First-principles data

According to GLLB-SC, CdPbS2O6 in #6 (+2% axial strain in the [001] direction) has a computed band gap of 4.48 eV.
In experiments on PbSe0.5Te0.5 (alloy, Fm-3m), the band gap is 0.3 eV (300 K, optical gap). At the HSE06 level, ordered PbSe0.5Te0.5 in #115 shows a computed band gap of 0.82 eV.
At the PBE level, Ag4GeSiSb4 in Amm2 shows a computed band gap of 0.00 eV.
According to PBE0@PBE, CsPbBr3 (cesium lead bromide) in #140 has a computed band gap of 2.97 eV.